Computed values

ScBr2 in Fm-3m was studied in rev-vdW-DF2, where its formation enthalpy equals -1.47 eV atom⁻¹.
α-quartz silicon dioxide was studied in DFT (r2SCAN) (remark: doubtful: the differences between the cells may be largely numerical noise or rounding), where its effective mass of electrons equals 0.49 m0. As measured, SiO2 (amorphous) has an electron mass of 0.5 m_e (film, tunnelling effective mass, thermally grown thin oxide, Fowler-Nordheim tunnelling).
Within SevenNet-0 (machine-learned potential), NaBaBi in P-62m ((0001) in-plane biaxial strain of +0.75%) is found to have a total energy per atom referenced to zero strain of 0.480 meV per atom and a half-trace of the in-plane stress tensor (compression negative) of 0.262 GPa.
Within SevenNet-0 (machine-learned potential), Li2AgF3 in P-3m1 is found to have a formation enthalpy of -2.25 eV atom⁻¹.
GeSi6C in Pm (+0.8% uniaxial strain along [010]) was studied in DFT (PBEsol), where its volume per atom equals 17.6 Å3/atom.
Within SevenNet-0 (machine-learned potential), zinc-blende aluminium phosphide in F-43m is found to have a theoretical Vickers hardness (Hv, empirical model) of 4.632 GPa, a polycrystalline longitudinal sound velocity of 7.415 km/s, a polycrystalline transverse sound velocity of 3.645 km/s and an elastic Debye temperature θD of 442.8 K. As measured, it has a microindentation hardness of 5.5 GPa and a Debye temperature of 687 K (300 K).
ordered In0.4Ga0.2Al0.4P in Cm ((001)-plane biaxial strain: -3%, cell clamped out of plane) was studied in AM05, where its effective mass of electrons equals 0.33 m0.
Within DFT (LDA), FePtNi2 in Pmmm ((001) in-plane biaxial strain of +1.2%) is found to have a unit-cell edge length a of 2.613 angstrom, a b-axis lattice constant of 3.515 angstrom, a cell length c of 5.118 angstrom, a calculated density of 13.01 g/cm3, a ⟨dNN⟩ of 2.463 angstrom and a minimum first-shell distance around Pt of 2.559 angstrom.
LaIr5 in P6/mmm was studied in CHGNet 0.3.0 (machine-learned potential), where its volume per atom equals 18.2 Å3/atom. Measurements on it find a volume of 17.63 Å³/atom (diffraction).
Within DFT (PBEsol), ordered RuGe0.25Si0.75 in R3 is found to have a volume per atom of 13.2 Å3/atom.
Within DFT (PBE), TaNbCN in P4/mmm (+4.5% uniaxial strain along [001], other dimensions held) is found to have a near-Fermi-level density of states (DOS, window half-width ≈ 0.2 eV) of 0.410 states/eV per atom, an average Fermi velocity of 7.921 10⁵ m/s, a total energy per atom referenced to zero strain of 37.97 meV per atom and a uniaxial tensile stress (negative in compression) of 23.02 GPa.
Pd in Fm-3m was studied in DFT (LDA), where its near-Fermi-level density of states (DOS, window half-width ≈ 0.2 eV) equals 2.055 states/eV per atom, its average Fermi velocity equals 3.065 10⁵ m/s, its polycrystalline shear modulus in the Voigt-Reuss-Hill approximation equals 62.66 GPa, its polycrystalline Young's modulus (Hill) equals 172.0 GPa, its elastic stiffness constant C11 equals 271.9 GPa and its elastic stiffness constant C12 equals 200.8 GPa. Measurements on it find a shear modulus of 50 GPa (fcc, 293 K), a Young's modulus of 112 GPa (in tension), a C11 of 227.1 GPa (single crystal, 300 K) and a C12 of 177.1 GPa (single crystal, 293 K, ultrasonic).
Within LAK, Mo3Nb3Al2C4 in P-3m1 (-1.5% [11-20] uniaxial strain) is found to have a volume per atom of 13.2 Å3/atom.
Within DFT (PBEsol), Ba2BiNbO6 in Amm2 (remark: doubtful) is found to have a directionally averaged hole effective mass (harmonic mean) of 0.310 m0.
Within DFT (PBE), MgIn3 in Pm-3m (remark: without LO-TO splitting) is found to have a highest Γ-point phonon frequency of 151 cm⁻¹.
titanium(IV) sulfide (TiS2) in P-3m1 (+2.4% [1-100] uniaxial strain) was studied in AM05, where its calculated band gap equals 0.00 eV. When unstrained TiS2 (CdI2 type, P-3m1) is measured, the band gap is 0.3 eV (single crystal).